Simulation summary

Formula & Space group & Case & Theory & Remark & Result & experiment \\
\hline
BaAsSi & No. 187 & - & PET-OMat-S (machine-learned potential) & - & mean atomic volume 28.1 Å^3/atom & - \\
KCd$_2$InTeSe$_3$ & No. 8 & - & DFT-PBEsol & - & incompressibility 20 GPa & - \\
MgCdInBi & No. 47 & under uniaxial strain of -0.8% in the [001] direction & hybrid DFT (HSE06) & without LO-TO splitting & highest-frequency Γ mode without LO–TO splitting 169 cm^-1 & - \\
Hf2PtS4Se2 & P3m1 & - & DD-r2SCANH & - & computed electronic band gap 1.28 eV & - \\
ZrPtNiGa & P-6m2 & - & DFT-PBEsol & without LO-TO splitting & highest-frequency Γ mode without LO–TO splitting 236 cm^-1 & - \\
cubic perovskite strontium ferrate(IV) & No. 221 & - & PBEsol+SOC & - & net magnetic moment μ 0.69 μB per atom & saturation moment per atom = 0.7 μB (in a saturating field, 4 K, pulsed-field magnetization along [111]) \\
MoB$_3$ (molybdenum triboride) & No. 166 & - & DFT (r2SCAN) & - & formation enthalpy -0.34 eV/atom & - \\
KScTe$_2$ & No. 166 & - & SevenNet-0+D3(BJ) (machine-learned potential) & - & elastic constant C$_{44}$ 16.69 GPa; Voigt-Reuss-Hill Poisson ratio ν$_{VRH}$ 0.319; polycrystalline longitudinal sound velocity 3.405 km s⁻¹; transverse acoustic velocity v$_T$ in polycrystalline form 1.756 km s⁻¹; Θ$_D$ (elastic) 185.9 K & - \\
RbIrS$_2$ & No. 166 & - & DFT-PBEsol & - & formation enthalpy -0.75 eV/atom & - \\
Al6GaN3As4 & R3m & - & SevenNet-l3i5 (machine-learned potential) & - & mean atomic volume 17.2 Å^3/atom & - \\
LuInSe$_2$ & No. 166 & - & DFT (r2SCAN) & - & computed electronic band gap 0.79 eV & - \\
Ba$_2$HfOS$_3$ & No. 71 & - & r2SCAN+D3(BJ) & - & direction-averaged optical dielectric constant 5.429; static refractive index n(0) averaged over directions 2.330 & - \\
Sc2TiCo3 & P2/m & - & DFT (r2SCAN) & doubtful & net magnetic moment μ 0.22 μB per atom & - \\
NiAs-type scandium monotelluride & No. 194 & - & DFT-PBEsol & - & formation enthalpy -1.22 eV/atom & - \\
AgAlSnS$_4$ & No. 82 & - & SevenNet-l3i5 (machine-learned potential) & - & mean atomic volume 24.9 Å^3/atom & - \\
LuScAl$_4$S$_8$ & No. 12 & - & PET-MAD-S 1.6 (machine-learned potential) & - & G$_H$ 31.14 GPa; Young's modulus E in the Hill approximation 82.21 GPa; Voigt-Reuss-Hill Poisson ratio ν$_{VRH}$ 0.320; polycrystalline longitudinal sound velocity 5.796 km s⁻¹; transverse acoustic velocity v$_T$ in polycrystalline form 2.983 km s⁻¹; Θ$_D$ (elastic) 367.6 K & - \\
GaAl$_2$BAs$_4$ & No. 160 & - & DFT (r2SCAN) & - & computed minimum vertical band gap 0.464 eV & - \\
HfZrMoN2 & R3m & - & r2SCAN+SOC & - & mean atomic volume 13.0 Å^3/atom & - \\
ordered BaMg$_{1.5}$Cd$_{0.5}$Sb$_2$ & No. 21 & - & DFT (r2SCAN) & - & mass per unit volume 5.073 g/cm^3; average nearest-neighbor distance 3.054 Å; lattice parameter a 6.447 Å; b-axis lattice constant 14.92 Å; c 6.447 Å; average bond length from Mg to its 8 closest atoms 3.053 Å & - \\
MgCd$_5$S$_2$Te$_4$ & No. 156 & - & HISS & - & lowest q = 0 optical phonon frequency ν$_{opt}$ (minus sign if imaginary) 21.64 cm^-1 & - \\
Li$_2$ZnIn$_2$Se$_4$S & No. 8 & - & PET-OMat-S+D3(BJ) (machine-learned potential) & - & mean atomic volume 24.2 Å^3/atom & - \\
SrCa$_2$O$_3$ & No. 164 & - & DFT-PBEsol & - & conduction-band effective mass 0.53 m_0 & - \\
Nb$_2$Pd & No. 129 & 2 GPa & HSE12s & - & density of electronic states g(E) within roughly 0.2 eV on either side of the Fermi level 0.678 states/eV per atom & - \\
Cs$_3$BS$_2$O & No. 6 & - & DFT-PBEsol & doubtful & hole eff. mass (directional harmonic avg.) 3.912 m_0 & - \\